{"formula": "R8 Si", "sg": "R-3", "case": "-1% biaxial strain in the (0001) plane", "xc": "SevenNet-0 (machine-learned potential)", "energy relative to the unstrained cell [meV/atom]": 0.607, "mean in-plane stress, positive in tension [GPa]": -0.550}
{"formula": "InBr", "case": "atomically thin sheet", "xc": "SevenNet-0 (machine-learned potential)", "formation energy [eV/atom]": -0.76}
{"formula": "BaAl2HfO6", "sg": "P4/mmm, no. 123", "case": "under 7.5 GPa", "xc": "revTPSS", "calculated band gap [eV]": 2.10}
{"formula": "ScN", "sg": "P63/mmc", "xc": "DFT (LDA)", "volume [Å³/atom]": 12.9, "expt.": "ScN (Fm-3m): volume 10.94 Å³/atom (diffraction)"}
{"formula": "Mg2CdIn2SiO8", "sg": "Cm, no. 8", "case": "under biaxial strain of -1.6% in the (001) plane", "xc": "DFT-PBE", "volume [Å³/atom]": 12.2}
{"formula": "Sn3S2Se4", "case": "sheet", "xc": "optB88-vdW", "hole mass (harmonic mean over directions) [m_e]": 0.449}
{"formula": "ScInGaAlO6", "sg": "R3", "case": "-1.5% biaxial strain in the (0001) plane", "xc": "DFT-PBE", "volume [Å³/atom]": 10.6}
{"formula": "CoAs", "sg": "P63/mmc, no. 194", "xc": "DFT-r2SCAN", "volume [Å³/atom]": 13.4, "expt.": "CoAs (Cmcm): volume 13.43 Å³/atom (diffraction)"}
{"formula": "Pb3CGe2", "sg": "P3m1, no. 156", "xc": "DFT (LDA)", "formation energy [eV/atom]": 0.84}
{"formula": "MgZn3O4", "sg": "P3m1, no. 156", "case": "ε_biax = +1% in the (11-20) plane, all other strains zero", "xc": "DFT-PBEsol", "mean distance to the nearest neighbour [Å]": 1.986, "shortest distance from Mg to its first shell of neighbours [Å]": 1.975, "longest distance from Mg to its first shell of neighbours [Å]": 2.000}
{"formula": "Hf3ZrO8", "sg": "Amm2, no. 38", "case": "ε_[010] = -0.8%, uniaxial", "xc": "DFT-PBEsol", "electron effective mass [m_e]": 0.85}
{"formula": "Ti5V2C2N5", "sg": "R3m, no. 160", "case": "under biaxial strain of +1.5% in the (0001) plane", "xc": "DFT-PBE", "volume [Å³/atom]": 9.7}
{"formula": "Nb2V2CN3", "sg": "Imm2, no. 44", "case": "ε_[001] = -1.5%, uniaxial", "xc": "DFT-PBEsol", "density of states within about 0.2 eV of the Fermi level [states/eV per atom]": 0.488, "energy relative to the unstrained cell [meV/atom]": 3.249, "uniaxial stress, positive in tension [GPa]": -6.914}
{"formula": "Ru2CTe", "sg": "Pmn21, no. 31", "case": "under biaxial strain of -0.8% in the (001) plane", "xc": "DFT-PBE", "lattice constant a [Å]": 3.020, "lattice constant b [Å]": 7.416, "lattice constant c [Å]": 5.558, "density [g/cm³]": 9.119, "mean distance to the nearest neighbour [Å]": 2.154, "shortest distance from Te to its first shell of neighbours [Å]": 2.637}
{"formula": "Ti2TaPd3Si3", "sg": "Amm2, no. 38", "case": "shear strain of +3% between the [010] and [100] directions", "xc": "DFT-PBE", "density of states within about 0.2 eV of the Fermi level [states/eV per atom]": 0.495, "energy relative to the unstrained cell [meV/atom]": 4.956, "shear stress [GPa]": 3.462}
{"formula": "Ga3AlP3As", "sg": "R3m, no. 160", "case": "under biaxial strain of +1% in the (0001) plane", "xc": "DFT-PBEsol", "volume [Å³/atom]": 21.1}
{"formula": "Rb6ClBr5", "sg": "C2/m, no. 12", "xc": "DFT-r2SCAN", "mean distance from the Rb site to its first shell of neighbours [Å]": 3.736}
{"formula": "GeSiO4", "sg": "P321, no. 150", "case": "ε_biax = +2% in the (0001) plane, all other strains zero", "xc": "DFT-r2SCAN", "electron effective mass [m_e]": 0.58}
{"formula": "Hg5S2Se3", "sg": "I-4m2, no. 119", "xc": "Stillinger-Weber (force field)", "bulk modulus [GPa]": 58}
{"formula": "Pb3Sn2ZnTe6", "sg": "P4mm, no. 99", "xc": "PET-MAD-S 1.6 (machine-learned potential)", "volume [Å³/atom]": 32.6}
{"formula": "Mo2Ir", "sg": "Fm-3m, no. 225", "case": "fixed Mo2Co cell", "xc": "DFT (LDA)", "remark": "without LO-TO splitting", "highest zone-center phonon [cm-1]": 287}
{"formula": "ScTaNi2Ga2", "sg": "Pmc21, no. 26", "xc": "MACE-MPA-0 (machine-learned potential)", "formation energy [eV/atom]": -0.48}
{"formula": "Y2Sc2GaN5", "sg": "R3m", "xc": "PET-OMAD-S (machine-learned potential)", "formation energy [eV/atom]": -1.56}
{"formula": "W2Se3S", "case": "atomically thin sheet, biaxial strain ε∥ = +1%", "xc": "Stillinger-Weber (force field)", "energy relative to the unstrained cell [meV/atom]": 2.866, "mean in-plane stress, positive in tension [N/m]": 1.473}
{"formula": "Pb2STe", "sg": "Pmm2", "case": "+3% biaxial strain in the (100) plane", "xc": "DFT-r2SCAN", "hole mass (harmonic mean over directions) [m_e]": 0.151, "energy relative to the unstrained cell [meV/atom]": 11.63, "mean in-plane stress, positive in tension [GPa]": 1.866}
{"formula": "hcp Co", "case": "ε_biax = +3.6% in the (0001) plane, all other strains zero", "xc": "DFT-PBEsol", "remark": "without LO-TO splitting", "highest zone-center phonon [cm-1]": 233}
{"formula": "B27 TiSi", "case": "ε_[001] = +1%, uniaxial", "xc": "DFT-PBE", "remark": "without LO-TO splitting", "highest zone-center phonon [cm-1]": 446}
{"formula": "BaFeGe", "sg": "Pnma, no. 62", "xc": "DFT-PBE", "calculated gap between filled and empty bands at the mesh's k-points, which can be wider than the band gap (0 if under 0.1 eV) [eV]": 0.33}
{"formula": "SnGeSi2O8", "sg": "P3, no. 143", "case": "under 6 GPa", "xc": "r2SCAN+D3(BJ)", "remark": "doubtful", "hole mass (harmonic mean over directions) [m_e]": 1.208}
{"formula": "CoPtGeSi", "sg": "P21, no. 4", "xc": "DFT-PBEsol", "formation energy [eV/atom]": -0.37}
{"formula": "Al3P2As", "sg": "P3m1", "case": "+1.12% shear strain between [11-20] and [1-100]", "xc": "DFT (LDA)", "hole mass (harmonic mean over directions) [m_e]": 0.355, "energy relative to the unstrained cell [meV/atom]": 0.418, "shear stress [GPa]": 0.576}
{"formula": "NaI", "sg": "I41/amd, no. 141", "xc": "GW (G0W0 from PBE)", "calculated band gap [eV]": 4.55, "expt.": "NaI (phase not stated): band gap 5.9 eV (single crystal, direct)"}